Simulation summary

Calculations on a random alloy of In1.5Ga0.5O3 [R-3c] with HSE yield a calculated band gap of 2.93 eV.
Calculations on a random mixed crystal of InAlN (63.3% In) [P63mc] with HSE yield a calculated band gap of 1.94 eV.
With r²SCAN, we obtain for CrTaP [Pnma] a calculated band gap of 0.00 eV.
Calculations on Cd4Te3Se [P-43m] with r²SCAN+rVV10 yield a calculated band gap of 1.02 eV.
Calculations on a random mixed crystal of Sn0.758Si0.242Se2 [P-3m1] with HSE yield a calculated band gap of 1.13 eV.
With HSE, we obtain for a random mixed crystal of Hf(S0.3705Se0.6295)2 [P-3m1] a calculated band gap of 1.39 eV.
With r²SCAN, we obtain for orthorhombic Ag2SO4 [Fddd] a calculated band gap of 1.69 eV. In the lab, Ag2SO4 (Fddd) shows an optical gap of 3.86 eV (at room temperature, by diffuse reflectance, on a polycrystalline sample).
Calculations on a random mixed crystal of LaV0.5Y0.5O3 [Pnma] with HSE yield a calculated band gap of 2.87 eV.
Calculations on a random mixed crystal of Y0.9In0.1TaO4 [P2/c] with HSE yield a calculated band gap of 5.63 eV.
With HSE, we obtain for a random mixed crystal of CdZnTe (37.1% Cd) [F-43m] a calculated band gap of 1.97 eV.
With r²SCAN, we obtain for Zr3Y5N8 [R-3m] a calculated band gap of 0.00 eV.
Calculations on a random alloy of GeS0.5Se0.5 [Pnma] with HSE yield a calculated band gap of 1.51 eV. Measurements on undoped GeS0.5Se0.5 (alloy, Pnma) find a band gap of 1.28 eV (optical absorption).
With r²SCAN+U, we obtain for rutile MnF2 [P42/mnm] a calculated band gap of 3.65 eV. In the lab, MnF2 (P42/mnm) shows a band gap of 9.0 eV (rutile).
Calculations on a random alloy of Gd0.667Y2.333GaO6 [Cmc21] with HSE yield a calculated band gap of 5.40 eV.
Calculations on a random alloy of Gd0.5Y0.5VO4 [I41/amd] with HSE yield a calculated band gap of 4.51 eV.
Calculations on a random mixed crystal of Cu2Zn0.75Mn0.25SiS4 [Pmn21] with HSE yield a calculated band gap of 2.70 eV.